Calculations on L21 HfPd2Al (at 4 GPa) with PET-OMAD-S (machine-learned potential) yield an average volume per atom of 15.6 Å^3/atom.
Experimentally, unstrained ZnTe (P63mc) has a volume of 27.59 Å³/atom (diffraction). With LDA, we obtain for wurtzite zinc telluride (+1.6% uniaxial strain along [0001]) an average volume per atom of 27.6 Å^3/atom.
Calculations on tetragonal ordered Mg0.5Zn0.5O (P-4m2) with PBE+rVV10L yield an average volume per atom of 12.2 Å^3/atom.
When Sb (R-3m) is measured, the volume is 29.99 Å³/atom (78 K, diffraction). Calculations on rhombohedral antimony (R-3m) with MACE-MPA-0 (machine-learned potential) (remark: doubtful: it relaxed to a cell whose proportions differ from the given one's by over 8%) yield an average volume per atom of 32.4 Å^3/atom.
Calculations on rhombohedral sodium indate (R-3m) (+3.6% biaxial strain in the (0001) plane) with SevenNet-l3i5 (machine-learned potential) yield an average volume per atom of 13.6 Å^3/atom.
As measured, SnO2 (P42/mnm) at ambient pressure has a volume of 11.92 Å³/atom (diffraction). With rigid-ion Morse (force field), we obtain for rutile SnO2 (P42/mnm) (at 4 GPa) an average volume per atom of 11.8 Å^3/atom.
Calculations on tetragonal Hg2 Pd1 (P4/mmm) with PET-OMAD-S (machine-learned potential) yield an average volume per atom of 21.6 Å^3/atom.
In the lab, K2S (Fm-3m) shows a volume of 33.65 Å³/atom (diffraction). Calculations on antifluorite potassium sulphide with PET-OMAD-S (machine-learned potential) yield an average volume per atom of 32.9 Å^3/atom.
Experimentally, ZnSe (F-43m) has a volume of 22.76 Å³/atom (diffraction). Calculations on zinc(II) selenide with LDA yield an average volume per atom of 21.5 Å^3/atom.
Experiment gives unstrained SrO (Fm-3m) a volume of 17.18 Å³/atom (diffraction). With rigid-ion Morse (force field), we obtain for B1 strontia (+0.5% biaxial strain in the (111) plane) an average volume per atom of 17.1 Å^3/atom.
Calculations on InAlPAs (P3m1) (+1.5% biaxial strain in the (0001) plane) with GFN1-xTB (tight binding) yield an average volume per atom of 24.2 Å^3/atom.
Experiment gives unstrained VH2 (Fm-3m) a volume of 6.49 Å³/atom (diffraction). With PET-OMat-S (machine-learned potential), we obtain for fluorite-type vanadium dihydride (-1% biaxial strain in the (001) plane) an average volume per atom of 6.2 Å^3/atom.
Calculations on cubic ordered Mg0.25Zn0.75Se (P-43m) with PBEsol yield an average volume per atom of 23.3 Å^3/atom.
Calculations on trigonal Mo2 Ti1 (P-3m1) with r²SCAN yield an average volume per atom of 15.7 Å^3/atom.
With PW91, we obtain for tetragonal ordered ZnS0.5Te0.5 (P-4m2) an average volume per atom of 25.1 Å^3/atom.
In experiments on unstrained TaC (Fm-3m), the volume is 11.04 Å³/atom (diffraction). With PET-OMAD-S (machine-learned potential), we obtain for rocksalt tantalum monocarbide (-0.8% biaxial strain in the (001) plane) an average volume per atom of 10.8 Å^3/atom.